Ba$_{2}$LaAg$_{6}$, slab model of the (10$\bar{1}$0) surface, approximately 7 Å in thickness, {11-20}-oriented in the parent hexagonal frame, mercury in place of the outermost silver by HSE06 hybrid DFT → E$_{vac}$ − E$_{F}$ 3.1 eV
monoclinic Hf$_{5}$Cr$_{3}$Zn$_{4}$N$_{4}$ [Cm, #8] by HSE06 hybrid DFT → maximum site-projected spin moment 2.985 Bohr magnetons
PdSi3P4 [I-42m], neutral P vacancy, 32-atom cell, from the pure elements by HSE06 hybrid DFT (remark: doubtful: it includes the strain energy of another functional's geometry) → defect formation energy 1.6 eV
monoclinic ordered In$_{0.5}$Al$_{0.5}$P [Pm, #6], magnesium atom occupying an indium lattice site (MgIn) (site 3 of 3), site fraction 1/6 by DFT-LDA → theoretical max. energy gap near E$_{F}$ 1.384 eV, theoretical energy gap between occupied and unoccupied states 0.000 eV; vs expt.: In0.5Al0.5P (zincblende random alloy, F-43m): smallest direct gap 2.6 eV (film, low-temperature optical absorption)
tetragonal MgHfPt$_{2}$Bi$_{2}$ [I$\bar{4}$2d, #122], (110) facet, 9.1 Å thick film by DFT (PBEsol) → density of states within about 0.2 eV of the Fermi energy 0.264 states/eV per atom
orthorhombic Fe$_{4}$Co$_{5}$Al$_{3}$ [Imm2, #44] by DFT-LDA (remark: doubtful: it includes the strain energy of another functional's geometry) → ΔE$_{f}$ -0.3 eV/atom
monoclinic Pd$_{8}$SbP$_{2}$ [C2/m, #12], (100) facet, 10.6 Å thick film by r2SCAN meta-GGA → nearest-neighbor distance averaged over all atoms 2.376 Å, vertical distance between the film's topmost and bottommost nuclei 9.603 Å, shortest interatomic distance 2.307 Å
orthorhombic Cs$_{2}$SnBrI$_{3}$ [Immm, #71], (100) facet, 5.8 Å thick film by HSE06 hybrid DFT → nearest-neighbor distance averaged over all atoms 3.216 Å, vertical distance between the film's topmost and bottommost nuclei 3.453 Å, shortest interatomic distance 2.712 Å
monoclinic ordered LiSrAs$_{0.25}$P$_{0.75}$ [Pm, #6] by HSE06 hybrid DFT (remark: doubtful: it includes the strain energy of another functional's geometry) → enthalpy of mixing ΔH$_{mix}$ from the Pnma end members LiSrAs and LiSrP 2.117 meV per atom
orthorhombic Zr$_{5}$Sc$_{3}$Si [Fmm2, #42] by MS-B86bl → density of states within about 0.4 eV of the Fermi energy 1.226 states/eV per atom
monoclinic Rh$_{5}$Cu [C2/m, #12], (010) facet, 7.5 Å thick film by WC (remark: doubtful: it includes the strain energy of another functional's geometry) → surface energy per unit area 2.7 J/m2
tetragonal Zr$_{2}$Pt$_{2}$GaBi [I$\bar{4}$2d, #122], (110) facet, 6.7 Å thick film by HSEsol+SOC → theoretical band gap E$_{g}$ 0.0 eV
monoclinic Hf$_{2}$PtSe$_{4}$S$_{2}$ [Cm, #8] by PET-OMat-S+D3(BJ) (machine-learned potential) → cell volume per atom 22 Å³ per atom
trigonal Sr$_{3}$ScFe$_{2}$O$_{9}$ [P$\bar{3}$m1, #164], barium atom occupying a strontium lattice site (BaSr) (site 2 of 2), site fraction 1/9 by HSE06 hybrid DFT (remark: doubtful: it includes the strain energy of another functional's geometry) → substitution energy 0.3 eV
MgCdTe2 [Fdd2] by HSE06 hybrid DFT → theoretical band gap E$_{g}$ 2.4 eV
triclinic ordered Ga$_{0.8}$Al$_{0.2}$P$_{0.4}$As$_{0.6}$ [P1, #1], neutral vacancy on the phosphorus sublattice (VP) (next to 4 Ga), 30-site supercell, all Δμ = 0 relative to the elemental phases by SevenNet-l3i5 (machine-learned potential) → defect formation energy 2.8 eV
tetragonal AgIn$_{6}$Bi [P4/mmm, #123] by r²SCAN+SOC → density of states within about 0.4 eV of the Fermi energy 0.416 states/eV per atom
tetragonal TaCu$_{2}$Al [P4mm, #99] by r2SCAN meta-GGA → unit-cell parameter a 2.823 Å, length of lattice vector c 6.948 Å, density ρ 10.05 g/cm³, nearest-neighbor distance averaged over all atoms 2.564 Å, shortest interatomic distance 2.492 Å
monoclinic ordered Cs$_{0.625}$Na$_{0.375}$Te [Cm, #8] by vdW-DF-cx (remark: doubtful: the cells may differ in a second way, such as a distortion that only some of them made, so their differences needn't come from the stated change) → theoretical band gap E$_{g}$ 0.9 eV
ScRhCoSi2 [I-4m2], neutral Rh-on-Co antisite, 25-atom cell by r2SCAN meta-GGA → density of states within about 0.4 eV of the Fermi energy 0.427 states/eV per atom
Cl6Fr2Pt [Fm-3m, no. 225], selenium dopant on a chlorine site, substituted fraction x = 1/24 by DFT (PBEsol) → theoretical max. energy gap near E$_{F}$ 0.835 eV, theoretical energy gap between occupied and unoccupied states 0.000 eV
Co2Ni3Cu2 [I4mm], (100) surface, 4.9 Å film by PBEsol+DMFT → theoretical band gap E$_{g}$ 0.0 eV
monoclinic IrAgBi$_{2}$O$_{8}$ [P2/m, #10], selenium atom occupying a bismuth lattice site (SeBi), site fraction 1/4 by OFR2 → density of states within about 0.4 eV of the Fermi energy 0.496 states/eV per atom
rhombohedral LaCuO$_{3}$ [R$\bar{3}$c, #167] by DFT-LDA → density of states within about 0.4 eV of the Fermi energy 0.262 states/eV per atom
PNO [Cc], F substituting for O, 1 in 12 by r2SCAN meta-GGA → substitution energy 2.0 eV
Sr4NiO6 [R-3c], neutral Sr vacancy (6-fold site), 44-atom cell by DFT (PBEsol) → net spin magnetisation per cell 1.979 Bohr magnetons, maximum site-projected spin moment 0.178 Bohr magnetons
tetragonal Rb$_{2}$CdSnTe$_{4}$ [I$\bar{4}$2m, #121] by r2SCAN meta-GGA → electron effective mass 0.36 m₀
tetragonal Ba$_{2}$CuO$_{2}$F$_{2}$ [I4/mmm, #139], neutral vacancy on the fluorine sublattice (VF), periodic cell with 35 atoms by HSE12 → density of states within about 0.4 eV of the Fermi energy 0.069 states/eV per atom
tetragonal TaNb$_{2}$O$_{6}$ [P4$_{2}$/mnm, #136], (101) facet, 8.6 Å thick film by optB88-vdW → density of states within about 0.2 eV of the Fermi energy 0.394 states/eV per atom
Ag8Al [I4/mmm], (001) surface, 8.1 Å film by r²SCAN+SOC → E$_{vac}$ − E$_{F}$ 4.3 eV
tetragonal MoPd$_{8}$ [I4/mmm, #139] by MEAM (force field) → bulk modulus B$_{0}$ 210 GPa
rock-salt uranium arsenide by DFT (PBEsol) → cell volume per atom 23 Å³ per atom; vs expt.: volume 23.96 Å³/atom (diffraction)